Task: estimate the SevenNet-0 (machine-learned potential) result for ordered CuIn0.5Al0.5O2 (R-3m, #166).
Answer: lowest optical phonon at the zone centre (negative if imaginary) 41.39 cm⁻¹

Task: estimate the rev-vdW-DF2 result for gallium monosulfide (GaS) (R-3m, #166).
Answer: calculated widest gap near the Fermi level 1.374 eV and calculated gap between filled and empty levels 1.374 eV
As measured, GaS (3-layer polytype, R-3m) has a band gap of 2.55 eV (film, room-temperature photoluminescence).

Task: estimate the WC result for the (110) surface of zinc-blende AlP (F-43m) (5.8 Å film).
Answer: electron affinity 5.20 eV

Q: What does DFT-PBEsol give for the (0001) hexagonal trisodium antimonide surface (P63/mmc, #194) (slab thickness = 14.2 Å)?
A: The ionization potential is 2.83 eV.
When Na3Sb (P63/mmc) is measured, the ionisation energy is 3.1 eV (film, effective photoemission threshold of photocathode).

Task: estimate the DFT-PBEsol result for the (001) tetragonal tungsten silicide surface (I4/mmm, #139) (slab thickness = 7.8 Å).
Answer: work function 4.55 eV
In experiments on WSi2 (I4/mmm), the work function is 4.62 eV.

Task: estimate the hybrid DFT (HSE06) result for antiperovskite trisodium oxybromide.
Answer: calculated widest gap near the Fermi level 3.253 eV and calculated gap between filled and empty levels 3.253 eV

Task: estimate the hybrid DFT (HSE06) result for the (11-20) surface of Na3Cl2Br (P-6m2) (8.0 Å film).
Answer: calculated band gap 5.41 eV

Q: What does PBE+D3(BJ) give for AlN (Fm-3m)?
A: The calculated widest gap near the Fermi level is 4.674 eV and the calculated gap between filled and empty levels is 4.674 eV.
Measurements on AlN (wurtzite, P63mc) find a band gap of 6.23 eV (direct).

Task: estimate the MACE-MPA-0 (machine-learned potential) result for the (10-10) surface of MoAl5 (P6322) (8.5 Å film).
Answer: surface energy 1.93 J/m²

Q: What does DFT-PBEsol give for a neutral Ti vacancy in BaSrTi2O6 (I4mm) (30-atom cell) (remark: doubtful: the moment doesn't fit the electron count, so bands are partly filled on this k-mesh)?
A: The net spin moment of the cell is 3.758 μB and the largest spin moment on one atom is 0.459 μB.

Q: What does DFT (LDA) give for ordered Ta0.25Nb0.75P (C2, #5)?
A: The energy of mixing from NbP and TaP in the I41md structure is 0.059 meV/atom.

Task: estimate the HSE06+D3(BJ) result for a sheet of InGaS2 (P63mc) (1 layer).
Answer: calculated smallest direct gap 3.044 eV

Task: estimate the DFT (r2SCAN) result for a neutral Al vacancy (10-fold site) in La3Al11 (C2/m) (28-atom cell).
Answer: mean outward shift of the defect site's first shell of neighbours -0.046 Å and largest shift of a host atom 0.150 Å

Q: What does DFT-PBE give for ordered In0.5Al0.5P0.5Sb0.125As0.375 (R3m, #160)?
A: The elastic constant C13 is 31.06 GPa, the elastic constant C33 is 118.3 GPa, the elastic constant C44 is 29.05 GPa and the highest zone-centre vibration of the computed cell is 401.2 cm⁻¹.

Q: What does DFT-PBEsol give for a neutral vacant Na site (Va_Na) in sodium iron arsenide (NaFeAs) (P4/nmm, #129) (24 atoms/cell)?
A: The mean outward shift of the defect site's first shell of neighbours is -0.011 Å and the largest shift of a host atom is 0.101 Å.

Task: estimate the DFT (LDA) result for a (10-10) film of TaN (about 7 Å thick, with V for the outermost Ta).
Answer: density of states within about 0.2 eV of the Fermi level 0.586 states/eV per atom

Task: estimate the hybrid DFT (HSE06) result for the (11-20) surface of MgGeN2 (P3m1) (4.9 Å film).
Answer: ionization potential 5.99 eV

Task: estimate the PET-OMat-S (machine-learned potential) result for the (10-10) anti-NiAs-type niobium(III) nitride surface (slab thickness = 7.7 Å).
Answer: surface energy 1.74 J/m²

Task: estimate the DFT-PBE result for B20 RuGe (P213) (remark: doubtful: the gap is so narrow that the bands may be crossed or inverted).
Answer: calculated smallest direct gap 0.227 eV
In the lab, it shows a band gap of 0.15 eV (B20 cubic, ceramic, electrical resistivity).

Task: estimate the DFT-PBEsol result for the (001) KAgSiO3 surface (C2/c, #15) (slab thickness = 10.0 Å).
Answer: ionization potential 3.97 eV

Task: estimate the r2SCAN+D3(BJ) result for a neutral vacant Ta site (Va_Ta) (next to 3 S and 3 Se) in ordered TaMoS0.5Se3.5 (P3m1, #156) (36 atoms/cell).
Answer: density of states within about 0.4 eV of the Fermi level 0.268 states/eV per atom

Q: What does PBE+D3(BJ) give for a 2D sheet of ordered In0.5Ga0.5Se (R3m, #160) (1L) (remark: doubtful)?
A: The electron affinity is 4.24 eV.

Task: estimate the DFT-PBEsol result for the (100) NaAlSi surface (P4/nmm, #129) (slab thickness = 12.3 Å).
Answer: density of states within about 0.2 eV of the Fermi level 0.092 states/eV per atom

Q: What does DFT-PBE give for In6SbAs2P3 (P31m, #157)?
A: The volume is 29.0 Å³ per atom.